We ran HSE06 on SiAs₂Se₄ (P4₂/m) and found that its calculated least direct gap is 2.56 eV and its calculated band gap with spin-orbit coupling is 2.20 eV.
We ran r²SCAN on monoclinic fergusonite lutetium niobate and found that its calculated least direct gap is 4.18 eV.
We ran HSE06 on Ti₂Fe₃Si (Immm) and found that its calculated least direct gap is 1.06 eV.
When Cs₂Rb₃Sr₂Ta₂O₈F₃ (C2/m) is calculated with PBE0, the calculated least direct gap is 5.67 eV, the density is 4.17 g/cm³ and the energy above competing phases is 8 meV/atom.
We ran HSE06 on ZnPd₃O₆ (Cmmm) and found that its calculated least direct gap is 1.11 eV and its calculated band gap with spin-orbit coupling is 1.08 eV.
When GdIn₆GaSe₂₀ (P1) is calculated with HSE06, the calculated least direct gap is 2.08 eV.
When LuSbBr₃ (P-3) is calculated with HSE06, the calculated least direct gap is 1.62 eV.
When BaCu4Se3 (Cmcm) is calculated with r2SCANh, the calculated least direct gap is 1.06 eV, the calculated band gap with spin-orbit coupling is 0.77 eV, the density is 6.50 g/cm³ and the energy above competing phases is -1 meV/atom.
We ran HSE06 on half-Heusler YPdSb and found that its calculated least direct gap is 1.31 eV and its calculated band gap with spin-orbit coupling is 0.33 eV.
When TiSi6(BH4)4F24 (C2) is calculated with HSE06, the calculated least direct gap is 4.89 eV.
We ran HSE06+D3 on Mo₂O₄(AsO₄)F (P-42₁m) and found that its calculated least direct gap is 4.48 eV, its calculated band gap with spin-orbit coupling is 4.12 eV, its density is 4.88 g/cm³ and its energy above competing phases is 61 meV/atom.
We ran PBEsol on titania (P321) and found that its calculated least direct gap is 2.53 eV. Measurements on TiO2 (anatase, I41/amd) find a smallest direct gap of 3.5 eV.
When gallium tantalate (Pbcn) is calculated with HSE06, the calculated least direct gap is 4.70 eV and the calculated band gap with spin-orbit coupling is 4.65 eV. Measurements on GaTaO4 (P2/c) find a band gap of 4.61 eV (powder, diffuse reflectance).
When patronite vanadium tetrasulfide is calculated with HSE06, the calculated least direct gap is 2.63 eV. As measured, VS4 (C2/c) has a band gap of 1.0 eV (approximate).
When CdTe2 (Pa-3) is calculated with HSE06, the calculated least direct gap is 1.30 eV.
We ran HSE06 on cadmium(II) chloride (P-3m1) and found that its calculated least direct gap is 5.13 eV. Measurements on CdCl2 (R-3m) find a band gap of 6.4 eV (single crystal, near-normal-incidence reflectance).
When Ca2MgTe3 (P63/mmc) is calculated with r2SCAN+rVV10, the calculated least direct gap is 2.82 eV.
We ran r²SCAN on KSbO3-type Bi₃Mn₃O₁₁ and found that its calculated least direct gap is 0.60 eV.
We ran HSE06 on YBiAsI₃ (P3) and found that its calculated least direct gap is 1.80 eV and its calculated band gap with spin-orbit coupling is 1.02 eV.
When Cs5AsS4F2 (Cm) is calculated with HSEsol, the calculated least direct gap is 3.29 eV and the density is 3.57 g/cm³.
When Cu2SiO3 (P6/mmm) is calculated with HSE06, the calculated least direct gap is 3.39 eV, the density is 1.52 g/cm³ and the energy above competing phases is 69 meV/atom.
We ran HSE06 on BiSbS₄ (Cmc2₁) and found that its calculated least direct gap is 1.67 eV.
We ran HSE06 on SmAgTe₂ (Pnma) (remark: 4f levels left out) and found that its calculated least direct gap is 0.89 eV and its calculated band gap with spin-orbit coupling is 0.82 eV.
When Mg2ZnTe3 (Cc) is calculated with HSE06, the calculated least direct gap is 2.93 eV.